tetragonal Al1 Fe3 V2 [No. 123] by v2-sregTM -> DOS near EF (about ±0.2 eV) 0.685 states/eV per atom, spin polarization near the Fermi level 64.81 %, maximum site-projected spin moment 1.210 μ_B
Sn3Ge4C [P3m1] by GFN1-xTB (tight binding) -> cell volume per atom 23 Å3/atom
Al2PAs [R3m] by TM -> cell volume per atom 21 Å3/atom
Au3Al [Imm2] by PET-OMat-S (machine-learned potential) (remark: doubtful: it relaxed to a cell whose proportions differ from the given one's by over 8%) -> wavenumber of the lowest-lying optical phonon at the Brillouin zone centre (negative if imaginary) 41.00 cm-1
L12 MnNi3, under uniaxial strain of +2% in the [001] direction by r2SCAN -> cell volume per atom 11 Å3/atom; vs experiment: unstrained MnNi3 (Pm-3m): volume = 11.60 Å³/atom (diffraction)
trigonal O1 Sr3 Te2 [No. 164] by PBEsol -> cell volume per atom 29 Å3/atom
trigonal F6 In1 Na1 Sr1 [No. 149], at a pressure of 7.5 GPa by r2SCAN -> lattice constant a 5.577 Å, lattice parameter c 4.721 Å, mass density 4.433 g/cm3, mean nearest-neighbour (NN) spacing 2.101 Å, minimum first-shell distance around Sr 2.352 Å, longest Sr–neighbour distance in the first coordination sphere 2.352 Å
tetragonal Au4 Sc3 Zr1 [No. 107] by revTPSS -> calculated E_gap 0.0 eV
orthorhombic Ga2 Hf3 Rh6 Zn1 [No. 71] by r2SCAN -> average distance from Ga to its 8 nearest neighbors 2.700 Å
rhombohedral ordered InP0.6As0.4 [No. 160] by LDA (remark: doubtful: the gap is so narrow that the bands may be crossed or inverted) -> calculated smallest valence-to-conduction band gap at the same k-point 0.040 eV; vs experiment: InP0.6As0.4 (alloy, F-43m): band gap = 0.93 eV (film, 4 K, photoluminescence)
orthorhombic Ca2 Ga1 Pt2 [No. 71] by HSE12 -> DOS near EF (about ±0.2 eV) 0.303 states/eV per atom
trigonal Hf1 O6 Ti1 W1 [No. 149] by PET-OMat-S (machine-learned potential) (remark: without LO-TO splitting) -> highest-frequency Γ mode without LO–TO splitting 694 cm-1